## TlHgCl3 [Pnma]
DFT (r2SCAN) results
formation energy: -0.98 eV per atom

## ScIrF6 [R-3]
DFT (r2SCAN) results
magnetic moment: 0.00 μB per atom

## ArFe2F6 [Fd-3m]
r²SCAN+rVV10 results
volume: 15.2 Å³ per atom

## AgBaErS3 [C2/m]
DFT (r2SCAN) results
formation energy: -1.89 eV per atom

## PtCuSi [Pnma]
DFT (r2SCAN) results
shear modulus: 25.5 GPa
Young's modulus: 73 GPa

## TiVO3 [R3c]
DFT (r2SCAN) results
largest atomic moment: 1.76 μB
magnetisation: 0.00 T
lead of parallel spins over the best other order: -116 meV per magnetic atom

## CoRh3 [Pm-3m]
DFT (r2SCAN) results
magnetic moment: 0.94 μB per atom

## Cs2TeBr6 [P-3m1]
r²SCAN+rVV10 results
density: 4.51 g/cm³
energy above competing phases: 27 meV/atom
cohesive energy: 2.66 eV/atom

## Co2VO5 [Cc]
DFT (r2SCAN) results
magnetic moment: 0.00 μB per atom

## ordered YOBr0.25Cl0.75 [P4mm]
DFT-PBE results
volume: 21.1 Å³ per atom

## ZrO2 [P42/nmc]
DFT (r2SCAN) results
density: 6.04 g/cm³
energy above competing phases: 27 meV/atom
cohesive energy: 7.51 eV/atom
observed: density 6.1 g/cm³ (tetragonal, high-temperature form); ZrO2 (phase not stated): cohesive energy 7.6 eV per atom

## LaFeNi8Cu4 [I4/mcm]
DFT (r2SCAN) results
volume: 12.8 Å³ per atom

## YPtGe [P63/mmc]
DFT (r2SCAN) results
density: 9.87 g/cm³
cohesive energy: 5.72 eV/atom
states at Fermi level: 0.618 per eV per atom

## RbAgHfTe3 [Cmcm]
r²SCAN+rVV10 results
volume: 31.1 Å³ per atom
observed: RbAgHfTe3 (P21/m): volume 31.51 Å³/atom (diffraction)

## KTl3Cl4 [Pm-3m]
r²SCAN+rVV10 results
volume: 31.8 Å³ per atom

## CoO(OH) [Pmn21]
r²SCAN+rVV10 results
volume: 6.8 Å³ per atom
observed: CoO(OH) (P63/mmc): volume 7.77 Å³/atom (diffraction)

## RbCaF3 [Pm-3m]
hybrid DFT (HSE06) results
computed band gap: 8.69 eV
observed: band gap 10.8 eV (perovskite, impurity luminescence excitation spectrum)

## Rb6(O2)Br4 [C2/c]
r²SCAN+rVV10 results
volume: 33.8 Å³ per atom

## CsAgCl2 [P4/mbm]
DFT-PBEsol results
formation energy: -1.24 eV per atom

## K3Cu6S7 [P-4m2]
DFT (r2SCAN) results
formation energy: -0.61 eV per atom

## Ti3Pt3ZnSb2 [P3m1], compare: mixture
RPBE results
volume in RPBE: 20.01 Å³ per atom
formation energy in RPBE: -0.695 eV per atom

## Co2NbSi [I4/mmm], no spin
DFT (r2SCAN) results
formation energy: -0.24 eV per atom

## CsTlV2F6 [P-6m2]
r²SCAN+U results
magnetic moment: 0.00 μB per atom

## KSrI3 [Cmcm]
r²SCAN+rVV10 results
volume: 42.6 Å³ per atom